Calculated properties

Formula, Space group, Case, Theory, Remark, Result, experimental value
Mg3NbAu4, "P4/mmm, #123", -, DFT-r2SCAN, -, bulk modulus 111 GPa, -
B2 ScAu, -, -, DFT-r2SCAN, -, density 10.35 g/cm³; mean distance to the nearest neighbour 2.932 Å; lattice constant a 3.385 Å; mean distance from the Au site to its 8 nearest neighbours 2.932 Å, a = 3.37 Å (diffraction)
Pd3Al5, "Pmmm, #47", -, DFT-r2SCAN, -, formation energy -0.62 eV per atom, -
VRe8, "I4/mmm, #139", -, r2SCAN+SOC, -, density of states within about 0.2 eV of the Fermi level 0.881 states/eV per atom, -
C10H10Cl4N2Pt, "C2/m, #12", -, r2SCAN+D3(BJ), doubtful, hole mass (harmonic mean over directions) 5.084 m_e, -
InGa2Al3As6, "P3m1, #156", -, DFT-HSE06, -, lattice constant a 4.044 Å; lattice constant c 20.00 Å; density 4.600 g/cm³; mean distance to the nearest neighbour 2.470 Å; longest distance from As to its first shell of neighbours 2.629 Å, -
In2NiFeF7, Imm2, -, PBE+U, -, volume 15.7 Å³ per atom, -
zinc-blende SiGe, F-43m, -1.2% uniaxial strain along [001], GFN1-xTB (tight binding), -, calculated smallest direct gap 1.834 eV, -
CSe2 (carbon diselenide), "P42/mnm, #136", -, GLLB-SC, -, calculated smallest direct gap 3.741 eV, -
Ca2CdPBi, "Cmc21, #36", -, DFT-HSE06, -, density 5.279 g/cm³; mean distance to the nearest neighbour 2.870 Å; lattice constant a 4.429 Å; lattice constant b 17.55 Å; lattice constant c 7.003 Å; mean distance from the P site to its 8 nearest neighbours 2.983 Å, -
AgAuIn4, "P-6m2, #187", -, DFT-r2SCAN, -, volume 22.9 Å³ per atom, -
InGaAl8As4P6, "Pm, #6", -, WC, -, hole mass (harmonic mean over directions) 0.284 m_e, -
GaB3N3As, "P3m1, #156", -, GFN1-xTB (tight binding), -, bulk modulus 185 GPa, -
K2MgCl2Br2, I4/mmm, -, PET-OMat-S (machine-learned potential), -, formation energy -1.94 eV per atom, -
HfTi3SiC2, Cmcm, -, vdW-DF3-opt2, -, calculated band gap 0.00 eV, -
C3H6N10O3, P1, at 8 GPa, r2SCAN+D3(BJ), -, volume 7.5 Å³ per atom, "C3H6N10O3 (P1) at ambient pressure: volume 9.53 Å³/atom (296 K, diffraction)"
Ta4Ir5P5, "I-4, #82", -, DFT-PBEsol, doubtful, mean electron effective mass 0.38 electron masses, -
SnHgSeTe, "I-4m2, #119", -, mBEEF, -, density of states within about 0.2 eV of the Fermi level 0.286 states/eV per atom, -
AuCuIn2O2Se2, "P-4m2, #115", -, TM, -, volume 16.6 Å³ per atom, -
Cr6AgSe8, "R-3, #148", -, PET-OMat-S (machine-learned potential), -, formation energy -0.38 eV per atom, -
In2Al5As4Sb3, "R3m, #160", uniaxial [0001] strain of +1.5%, DFT-r2SCAN, -, mean transverse strain -0.308 %, -
ZrSi (zirconium monosilicide), "Cmmm, #65", constrained to the TiSi lattice, DFT-PBEsol, -, bulk modulus 267 GPa, -
HfNbSe2Te2, "C2/m, #12", -0.5% equibiaxial strain in (100), rev-vdW-DF2, -, volume 25.5 Å³ per atom, -
Ba4CuAuSb2, "P4/mmm, #123", -, DFT-HSE06, -, formation energy -0.87 eV per atom, -